When Zr at the vanadium position (Zr_V) in Ni3 O8 V2 (Cmce) (1 in every 4 substituted) is calculated with HSE12, the calculated largest E_g near the Fermi energy is 2.662 eV, the calculated energy of the lowest unoccupied state relative to the highest occupied state is 0.402 eV, the total magnetization of the cell is 11 μB and the largest local magnetic moment (spin contribution) is 1.746 μB. In experiments on undoped Ni3 O8 V2 (Kagome staircase, Cmce), the band gap is 2.29 eV (single crystal, 300 K, optical absorption).
We ran HSE06 on B2 Ge1 Mn1 O6 (R-3) and found that its calculated largest E_g near the Fermi energy is 4.963 eV, its calculated energy of the lowest unoccupied state relative to the highest occupied state is 4.963 eV and its largest local magnetic moment (spin contribution) is 4.516 μB.
We ran r²SCAN+rVV10 on Ga at the Nb position (GaNb) (3-fold site) in Ba5 Nb4 O15 (P-3m1) (1 in every 4 substituted) and found that its calculated largest E_g near the Fermi energy is 1.771 eV and its calculated energy of the lowest unoccupied state relative to the highest occupied state is 0.471 eV. In experiments on Ba5 Nb4 O15 (P-3m1), the optical gap is 3.91 eV (at an unstated temperature, from the onset of diffuse reflectance, on a powder).
When a neutral As-site vacancy (VAs) in As1 Ga4 N1 P2 (P-4m2) (supercell of 32 atoms) is calculated with HSE06, the calculated largest E_g near the Fermi energy is 0.321 eV and the calculated energy of the lowest unoccupied state relative to the highest occupied state is 0.000 eV.
We ran LDA on Al at the Cd position (AlCd) (site 2 of 4) in Cd4 S3 Se1 (P3m1) (25% Al doping) and found that its calculated largest E_g near the Fermi energy is 0.835 eV and its calculated energy of the lowest unoccupied state relative to the highest occupied state is 0.000 eV.
We ran PBE0-1/3+SOC on C1 Ge3 Si4 (Pmm2) (remark: doubtful: the k-mesh, or the interpolation on it, may be too coarse) and found that its calculated largest E_g near the Fermi energy is 0.811 eV and its calculated energy of the lowest unoccupied state relative to the highest occupied state is 0.811 eV.
We ran HSE06 on a neutral Sc-on-In antisite defect (ScIn) (site 2 of 2) in Al4 In3 N8 Sc1 (C2) (supercell of 32 atoms) and found that its calculated largest E_g near the Fermi energy is 3.356 eV and its calculated energy of the lowest unoccupied state relative to the highest occupied state is 3.356 eV.
We ran HSE06 on Tl at the In position (TlIn) in In2 P4 Sr3 (Pnnm) (12.5% Tl doping) and found that its calculated largest E_g near the Fermi energy is 1.189 eV and its calculated energy of the lowest unoccupied state relative to the highest occupied state is 1.189 eV.
We ran LDA on S substituting for P (site 3 of 7) in Ga6AlP7 (R3m) (1 in 21) and found that its calculated largest E_g near the Fermi energy is 1.011 eV and its calculated energy of the lowest unoccupied state relative to the highest occupied state is 0.000 eV.
When Sn at the Al position (SnAl) (site 2 of 6) in Al6 As3 P1 Sb2 (Pm) (16.7% Sn doping) is calculated with HSE06, the calculated largest E_g near the Fermi energy is 0.672 eV and the calculated energy of the lowest unoccupied state relative to the highest occupied state is 0.000 eV.
When As at the S position (AsS) (site 1 of 4) in Mo1 S4 W1 (Cm) (1 in every 24 substituted) is calculated with GFN1-xTB (tight binding) (remark: doubtful: it relaxed to a cell whose proportions differ from the given one's by over 8%), the calculated largest E_g near the Fermi energy is 1.196 eV and the calculated energy of the lowest unoccupied state relative to the highest occupied state is 0.000 eV. In experiments on undoped Mo1 S4 W1 (alloy, P63/mmc), the band gap is 1.4 eV (photoluminescence at ambient conditions).
We ran HSE06 on a neutral Ca-site vacancy (VCa) in Ca1 Mg1 P1 (I4/mmm) (supercell of 30 atoms) and found that its calculated largest E_g near the Fermi energy is 0.243 eV and its calculated energy of the lowest unoccupied state relative to the highest occupied state is 0.000 eV.
We ran PBEsol on Ga at the Cd position (GaCd) in Cd1 O5 Zn4 (I-4m2) (1 in every 5 substituted) and found that its calculated largest E_g near the Fermi energy is 0.286 eV and its calculated energy of the lowest unoccupied state relative to the highest occupied state is 0.000 eV.
We ran r²SCAN+rVV10 on neutral F at an interstitial site (F_i) in Cr1 Cs1 Te2 (R3m) (supercell of 28 atoms) and found that its calculated largest E_g near the Fermi energy is 0.726 eV and its calculated energy of the lowest unoccupied state relative to the highest occupied state is 0.000 eV.
When HfGeSi2O8 (Immm) is calculated with AM05, the calculated largest E_g near the Fermi energy is 2.591 eV and the calculated energy of the lowest unoccupied state relative to the highest occupied state is 2.591 eV.
We ran r²SCAN50 on a neutral Mg-on-Hg antisite defect (MgHg) (site 1 of 2) in Hg2 Mg3 Te6 Zn1 (P3m1) (supercell of 36 atoms) and found that its calculated largest E_g near the Fermi energy is 3.517 eV and its calculated energy of the lowest unoccupied state relative to the highest occupied state is 3.517 eV.